Calculated properties

We ran HSE06@PBE on tetragonal BaHf$_2$O$_6$Sn (P4/mmm) and found that its theoretical E$_g$ is 4.27 eV.
We ran DFT (PBEsol) on a (010)-oriented orthorhombic NiSi surface (Pmmn) (8.1 Å film) and found that its DOS near E$_F$ (about ±0.2 eV) is 0.324 states/eV per atom.
We ran DFT (PBEsol) on As at the Si position in orthorhombic NbSi$_2$Ti (Immm) (under +0.5% of biaxial strain in the (001) plane (on the ordered crystal's own axes), 10% As) and found that its DOS near E$_F$ (about ±0.4 eV) is 0.507 states/eV per atom.
We ran DFT (r2SCAN) on Ti3MoAl8 (Imm2) and found that its DOS near E$_F$ (about ±0.4 eV) is 0.511 states/eV per atom.
When orthorhombic AuCu$_5$Sn$_2$ (Amm2) is calculated with PET-OMAD-S (machine-learned potential), the bulk modulus B is 112 GPa.
When Sn2GeSi5 (R3m) is calculated with DFT (PBEsol), the DOS near E$_F$ (about ±0.4 eV) is 0.075 states/eV per atom.
We ran DFT (r2SCAN) on tetragonal Al$_6$TaTi (P4/mmm) and found that its lattice parameter a is 3.824 angstrom and its unit-cell edge length c is 8.551 angstrom.
When a (11-20)-oriented rhombohedral CoFe surface (R-3m) (8.9 Å film) is calculated with PET-OMat-S (machine-learned potential), the surface energy σ is 2.44 J/m2.
When rhombohedral AlAs$_2$Sc (R-3m) is calculated with DFT (PBE), the lattice parameter a is 3.806 angstrom and the unit-cell edge length c is 18.84 angstrom.
We ran DFT (PBEsol) on P at the Si position in trigonal ordered Ge$_{0.875}$Si$_{0.125}$ (P3m1) (1 in 4) (remark: doubtful) and found that its total magnetic moment per cell is 0.320 Bohr magnetons and its maximum site-projected spin moment is 0.022 Bohr magnetons.
We ran RPBE on a neutral missing Cd atom in hexagonal CdClHO (P6$_3$mc) (32-atom cell) and found that its total magnetic moment per cell is 2 Bohr magnetons and its maximum site-projected spin moment is 0.330 Bohr magnetons.
Experimentally, VSn2 (Fddd) has a = 5.485, b = 9.488, c = 18.667 Å (diffraction, on the paper's own axes). When VSn2 (Fddd) is calculated with DFT (r2SCAN), the lattice parameter a is 5.502 angstrom, the lattice parameter b is 9.426 angstrom and the unit-cell edge length c is 18.62 angstrom.
We ran hybrid DFT (HSE06) on trigonal ordered W$_{0.25}$Mo$_{0.75}$Se$_{0.25}$Te$_{1.75}$ (P3m1) and found that its theoretical width of the largest electronic gap close to E$_F$ is 0.924 eV and its theoretical energy separation between the highest filled and lowest empty states is 0.924 eV.
We ran PET-OMat-S (machine-learned potential) on monoclinic MoReS$_4$ (C2/m) (remark: doubtful: it includes the strain energy of another functional's geometry) and found that its ΔH$_f$ is -0.60 eV per atom.
We ran DFT (LDA) on the (110) surface of TiAu2 (I4/mmm) (12.1 Å film) and found that its magnetic moment per atom is 0.00 μB per atom.
We ran SevenNet-0 (machine-learned potential) on a (101)-oriented tetragonal LaMn$_2$Si$_2$ surface (I4/mmm) (3.8 Å film) and found that its surface energy σ is 1.51 J/m2.
When Ni0.5Pt0.5 (alloy, Fm-3m) is measured, the saturation moment per atom is 0.22 μB (average moment per atom). When hexagonal NiPt (P-6m2) is calculated with DFT (PBEsol), the magnetic moment per atom is 0.53 μB per atom.
We ran DFT (r2SCAN) on the (001) surface of Ti2CN (Pmmn) (12.0 Å film) and found that its E$_{vac}$ − E$_F$ is 3.88 eV.
When a (010)-oriented monoclinic ordered In$_{0.25}$Al$_{0.75}$As surface (Cm) (10.2 Å film) is calculated with HSE06@PBE, the theoretical direct gap E$_g$,dir is 1.802 eV.
Experiment gives SnS0.75Se0.25 (alloy, orthorhombic, Pnma) a smallest direct gap of 1.2 eV (film, UV-Vis transmission). When monoclinic ordered SnS$_{0.75}$Se$_{0.25}$ (Pm) is calculated with DFT (LDA), the theoretical E$_g$ is 0.62 eV.
When a (10-10)-oriented trigonal N$_2$TiW surface (P-3m1) (9.9 Å film) is calculated with DFT (PBE), the E$_{vac}$ − E$_F$ is 3.79 eV.
When the (11-20) surface of Ga2AlN3 (P3m1) (7.9 Å film) is calculated with DFT (PBEsol), the average distance from each atom to its closest neighbor is 1.873 angstrom, the slab thickness between the outermost nuclei is 6.464 angstrom and the shortest interatomic distance d$_{min}$ is 1.796 angstrom.
When a sheet of Sn2SSe2Te (Pm) (1 layer) is calculated with r2SCAN+rVV10 (remark: doubtful: it includes the strain energy of another functional's geometry), the ΔH$_f$ is -0.32 eV per atom.
We ran HSEsol on a (10-10) thin film of InSb (about 12 Å thick, with P for the outermost Sb) and found that its ionisation energy is 5.33 eV.